formula & space group & lab value & functional & result \\
\hline
K2 Mg1 Se4 Zn2 & C2/m, no. 12 & - & r2SCAN+rVV10 & band-gap shift per unit pressure 64.2 meV/GPa; computed ∂Eg/∂(ln V) -2.15 eV; computed derivative of the smallest direct gap with respect to ln V -1.69 eV; bulk modulus 33.5 GPa \\
Ba3 Ge1 S5 & Pnma, no. 62 & - & r2SCAN+rVV10 & band-gap shift per unit pressure 2.9 meV/GPa; computed ∂Eg/∂(ln V) -0.13 eV; computed derivative of the smallest direct gap with respect to ln V -0.23 eV; bulk modulus 43.5 GPa \\
BiCuPdS3 & P212121 & - & r2SCAN & band-gap shift per unit pressure 11.3 meV/GPa; computed ∂Eg/∂(ln V) -0.66 eV; computed derivative of the smallest direct gap with respect to ln V -0.13 eV; bulk modulus 58.2 GPa \\
C10H12O4S & P21 & - & r2SCAN+rVV10 & band-gap shift per unit pressure -122 meV/GPa; computed ∂Eg/∂(ln V) 1.42 eV; computed derivative of the smallest direct gap with respect to ln V 1.26 eV; bulk modulus 11.7 GPa \\
Ba1 S3 Ti1 & Cmc2_1, no. 36 & Ba1 S3 Ti1 (P63/mmc): bulk modulus = 55.4 GPa (powder, synchrotron XRD in a diamond anvil cell) & r2SCAN & band-gap shift per unit pressure -137 meV/GPa; computed ∂Eg/∂(ln V) 6.07 eV; computed derivative of the smallest direct gap with respect to ln V 6.07 eV; bulk modulus 44.3 GPa \\
C28H18N4O8Zn2 & P-1, no. 2 & - & r2SCAN+rVV10 & band-gap shift per unit pressure -133 meV/GPa; computed ∂Eg/∂(ln V) 1.80 eV; bulk modulus 13.5 GPa \\
Bi3 Mn4 N1 O15 & P312, no. 149 & - & r2SCAN+U+rVV10 & band-gap shift per unit pressure -9.7 meV/GPa; computed ∂Eg/∂(ln V) 0.91 eV; computed derivative of the smallest direct gap with respect to ln V 0.91 eV; d ln M/d ln V 0.24; bulk modulus 93.5 GPa \\
Na4 O7 P2 & P2_12_12_1, no. 19 & - & r2SCAN & band-gap shift per unit pressure 76.2 meV/GPa; computed ∂Eg/∂(ln V) -3.78 eV; computed derivative of the smallest direct gap with respect to ln V -3.57 eV; bulk modulus 49.6 GPa \\
La2N2S & C2/c & - & r2SCAN & band-gap shift per unit pressure -4.8 meV/GPa; computed ∂Eg/∂(ln V) 0.43 eV; computed derivative of the smallest direct gap with respect to ln V -0.29 eV; bulk modulus 90.3 GPa \\
olivine-type Mg2SiS4 & Pnma & - & r2SCAN & band-gap shift per unit pressure -1.9 meV/GPa; computed ∂Eg/∂(ln V) 0.11 eV; computed derivative of the smallest direct gap with respect to ln V 0.11 eV; bulk modulus 59.2 GPa \\
LiSr3NbO6 & R-3c & - & r2SCAN & band-gap shift per unit pressure 5.1 meV/GPa; computed ∂Eg/∂(ln V) -0.51 eV; computed derivative of the smallest direct gap with respect to ln V -0.51 eV; bulk modulus 101 GPa \\
Ce1 Cl1 H2 O2 & P2_1/m, no. 11 & - & r2SCAN+U & band-gap shift per unit pressure -11.7 meV/GPa; computed ∂Eg/∂(ln V) 0.61 eV; computed derivative of the smallest direct gap with respect to ln V 0.60 eV; d ln M/d ln V 0.02; bulk modulus 52.7 GPa \\